| Compound | Symmetry | Case | Theory | Remark | Result | measured |
|---|---|---|---|---|---|---|
| KLaHfTiO6 | F-43m, No. 216 | - | MACE-MPA-0 (machine-learned potential) | - | atomic volume 13 Å^3/atom | - |
| Cu2NiAl | Fm-3m, No. 225 | - | MACE-MPA-0 (machine-learned potential) | - | enthalpy of formation -0.2 eV/atom | - |
| K5CuSe3 | P-62m, No. 189 | - | PBE+D3 | - | calculated band-gap energy 0.6 eV | - |
| ordered Ga0.375Al0.625As | P3m1, No. 156 | under biaxial strain of +1.2% in the (11-20) plane | PET-MAD-S 1.6 (machine-learned potential) | - | atomic volume 23 Å^3/atom | - |
| SrPbTi2O6 | P4mm | at 7.5 GPa | HSE03 | - | calculated band-gap energy 2.5 eV | Pb0.5Sr0.5TiO3 (alloy): optical gap 3.55 eV (film) |
| HfZrTiN3 | P3m1 | +1.6% biaxial strain in the (0001) plane, other dimensions held | DFT-PBEsol | - | D(E) averaged from about 0.4 eV below to about 0.4 eV above E_F 0.354 states/eV per atom; strain energy E_s 10.95 meV per atom; half-trace of the in-plane stress tensor (compression negative) 9.528 GPa | - |
| Ba2SbVO6 | I4/mmm, No. 139 | - | PBE+U | - | largest atomic spin magnetic moment 1.880 μB | - |
| InAlO3 | R32, No. 155 | under biaxial strain of -3.6% in the (10-10) plane | DFT-PBE | - | strain energy E_s 29.05 meV per atom; half-trace of the in-plane stress tensor (compression negative) -11.93 GPa | - |
| antiperovskite La3AlN | - | - | DFT-PBEsol | - | enthalpy of formation -0.8 eV/atom | - |
| Ca3Hf3Cd2C2 | P-4m2 | -1.5% biaxial strain in the (001) plane | DFT (r2SCAN) | - | strain component in the direction normal to (001) 1.302 % | - |
| thortveitite-type indium pyrosilicate | - | - | DFT (r2SCAN) | doubtful | directionally averaged hole effective mass (harmonic mean) 2.272 mₑ | - |
| Cu6S3SeTe2 | P3m1, No. 156 | - | PET-OMat-S (machine-learned potential) | - | minimum optical phonon frequency ω_min at the Γ point (imaginary modes negative) 23.69 cm-1 | - |
| Ge2As2O5 | P-3m1, No. 164 | - | LDA (VWN) | - | D(E) averaged from about 0.2 eV below to about 0.2 eV above E_F 0.059 states/eV per atom | - |
| MgO (magnesium monoxide) | P4_2/mnm, No. 136 | - | DFT (LDA) | - | calculated smallest direct gap 3.544 eV | MgO (Fm-3m): band gap 7.8 eV (direct) |
| tetragonal barium metatitanate | P4mm, No. 99 | - | DFT-PBE | without LO-TO splitting | maximum zone-center phonon frequency (no LO-TO splitting) 573 cm-1 | highest zone-centre phonon 515 cm⁻¹ (single crystal, Raman) |
| ordered ZnS0.5Se0.5 | P-4m2, No. 115 | - | DFT-PBE | - | atomic volume 22 Å^3/atom | - |